r2SCAN run on lithium fluoride in R3̄m, rhombohedral finished: cell volume per atom = 8 A^3/atom [measured: LiF (Fm-3m): volume 8.17 Å³/atom (diffraction)]
r2SCAN run on LaCrTeO6 in P312 finished: magnetic moment per atom = 0.0 μ_B/atom
r2SCAN run on ReTa in Pm3̄m, cubic finished: cell volume per atom = 16 A^3/atom
r2SCAN run on MnOSiTh in P4/nmm, tetragonal finished: ρ_calc = 7.96 g cm⁻³, energy relative to competing phases = 80 meV atom⁻¹, energy of cohesion = 6.06 eV/atom, total density of states (TDOS) at E_F = 0.09 per eV per atom
r2SCAN+U run on F₁₅Fe₃In₂ in P4/mmm, tetragonal finished: computed smallest valence-to-conduction band separation at the same k-point = 4.11 eV
r2SCAN run on zabuyelite (lithium carbonate) finished: magnetic moment per atom = 0.0 μ_B/atom
r2SCAN run on CaMgMn₂Si₂ in P4mm, tetragonal finished: enthalpy of formation = -0.4 eV/atom
r2SCAN run on B2 LuIr in Pm-3m finished: enthalpy of formation = -1.0 eV/atom [measured: formation enthalpy -171 kJ/mol (298 K, high temperature calorimetry)]
PBEsol run on B2 TaW finished: enthalpy of formation = -0.1 eV/atom
r2SCAN run on AlMnNi in P4mm, tetragonal finished: largest atom-resolved magnetic moment = 3.76 μB, net magnetization = 0.00 T, abs(P(E_F)) = 0.0 %, energy by which FM order is favored over the best competing order = -80 meV per magnetic atom
r2SCAN run on Ba₃F₂Fe₂O₅ in I4/mmm, tetragonal finished: largest atom-resolved magnetic moment = 3.61 μB, net magnetization = 0.00 T, energy by which FM order is favored over the best competing order = -373 meV per magnetic atom
r2SCAN run on BiCaK in P4/nmm, tetragonal finished: magnetic moment per atom = 0.0 μ_B/atom
r2SCAN run on LaBr in R-3m finished: enthalpy of formation = -1.5 eV/atom
r2SCAN run on C₂O₆SrZn in P4̄2₁m, tetragonal finished: misfit strain for the best symmetry-preserving match to Ge(001) = 0.5 %
r2SCAN+U+rVV10 run on manganese monochloride in I4/mmm, tetragonal finished: largest atom-resolved magnetic moment = 4.57 μB, net magnetization = 0.00 T, energy by which FM order is favored over the best competing order = -151 meV per magnetic atom
r2SCAN run on CaF₄Sr in I4₁/amd, tetragonal finished: enthalpy of formation = -4.2 eV/atom
r2SCAN+U run on Fe₂LiNaO₄ in I4̄, tetragonal finished: cell volume per atom = 12 A^3/atom
r2SCAN run on CsCl-type HfOs finished: cell volume per atom = 17 A^3/atom [measured: volume 16.99 Å³/atom (diffraction)]
r2SCAN run on double perovskite barium zinc tungstate finished: enthalpy of formation = -2.7 eV/atom
r2SCAN run on Co2O(PO4) in I41/amd finished: enthalpy of formation = -1.8 eV/atom
r2SCAN+U run on cubic rubidium manganese trichloride finished: largest atom-resolved magnetic moment = 4.47 μB, net magnetization = 0.00 T, energy by which FM order is favored over the best competing order = -39 meV per magnetic atom [measured: RbMnCl3 (phase not stated): ordered moment 4.2 μB (for Mn, 4.2 K, from (102) magnetic line, neutron diffraction)]
PBE run on Cu₃Ga₄Mn₅Ni₈ in I4mm, tetragonal finished: enthalpy of formation = -0.2 eV/atom
r2SCAN run on CoLaMnO₆ in P312, trigonal finished: enthalpy of formation = -2.1 eV/atom
r2SCAN run on tribarium silicate in I4/mcm, tetragonal finished: cell volume per atom = 17 A^3/atom [measured: volume 16.62 Å³/atom (diffraction)]